DFT results

Formula  Symmetry  System  measured  Functional  Remark  top zone-centre optical mode [cm-1]
Ti2Ge5C7  R3m  +2.4% biaxial strain in the (0001) plane  -  PBEsol  without LO-TO splitting  748
MgCs₂SiTe₄  I-42m  -  -  PET-OMat-S (machine-learned potential)  without LO-TO splitting  345
MgCs₂H₄  I4/mmm  +1.6% uniaxial strain parallel to [100]  -  r2SCAN  without LO-TO splitting  1055
HfTeF₂  R3m  -  -  r2SCAN  without LO-TO splitting  496
WSiC2  R3m  -  -  PBEsol  without LO-TO splitting  781
Ag2CdHfS2Te2  Fmm2  -  -  PBEsol  without LO-TO splitting  339
LiNaNb2O6  Pmm2  -  -  MACE-MPA-0 (machine-learned potential)  without LO-TO splitting  836
Ga₃PdIr₂  P4/mmm  strained +3% in shear between [100] and [001]  -  HSE06  without LO-TO splitting  255
Al₃N₂Sb  P3m1  -  -  r2SCAN  without LO-TO splitting  756
TaLaBa₂O₆  R-3  -  -  r2SCAN  without LO-TO splitting  785
CoNiCd2  P4/mmm  -  -  PET-OMat-S (machine-learned potential)  without LO-TO splitting  210
elemental fluorine  P6₃/m  at 4 GPa  -  r2SCAN+D3(BJ)  without LO-TO splitting  1042
CuInGa4Te8  P-42m  -  -  PBEsol  without LO-TO splitting  230
Sn₇C  P-43m  strained +3% in shear between [001] and [110]  -  PBEsol  without LO-TO splitting  441
NiC₂N₂SeS  Cm  +1.5% uniaxial strain parallel to [010]  -  r2SCAN+rVV10  without LO-TO splitting  2195
LiRb₂Sb  F-43m  -  -  optB88-vdW  without LO-TO splitting  170
Cu₄P  I4/m  -  -  PBEsol  without LO-TO splitting  230
VBaO₂H  P4/mmm  -  -  SevenNet-l3i5 (machine-learned potential)  without LO-TO splitting  470
niobium(IV) fluoride  I4/mmm  uniaxial [100] strain of +2%, laterally clamped  -  r2SCAN+rVV10  without LO-TO splitting  645
Pt₂NbMg  P4/mmm  -  -  PBEsol  without LO-TO splitting  298
ZB gallium(III) arsenide  -  strained +1.5% in shear between [110] and [001]  unstrained GaAs (F-43m): highest zone-centre phonon = 269 cm⁻¹ (far-infrared ellipsometry)  PET-OMat-S (machine-learned potential)  without LO-TO splitting  254
Ga₂SbSe  R-3m  -  -  PBEsol  without LO-TO splitting  156
GaInNa₂S₄  I-42m  -  -  PET-MAD-S 1.6 (machine-learned potential)  without LO-TO splitting  336
PtTiSTe₃  Pm  -  -  HSE06+D3(BJ)  without LO-TO splitting  362
rhombohedral barium bismuth oxide  -  strained +2.25% in shear between [1-100] and [0001]  unstrained BaBiO3 (monoclinic distorted perovskite, C2/m): highest zone-centre phonon = 570 cm⁻¹ (Raman scattering)  r2SCAN  doubtful: the cells may differ in a second way, such as a distortion that only some of them made, so their differences needn't come from the stated change; without LO-TO splitting  515
alpha-tin(II) sulfide  -  under biaxial strain of -3% in the (001) plane  -  HSE06  without LO-TO splitting  303
CuMoCo  P4/nmm  at the lattice parameters of TiMoCu  -  r2SCAN  without LO-TO splitting  226
SrPdZn  P-6m2  -  -  vdW-DF  without LO-TO splitting  155
chalcopyrite CuBSe2  I-42d  -  -  PBEsol  without LO-TO splitting  584
1T-vanadium(IV) telluride  -  (0001) biaxial strain, ε_∥ = -4.5%, ε_⊥ = 0  -  LDA  doubtful; without LO-TO splitting  329
Fe₄W  I4/mmm  -  -  r2SCAN  without LO-TO splitting  314
AlAgNaF₆  C2  -  -  HSE06  without LO-TO splitting  618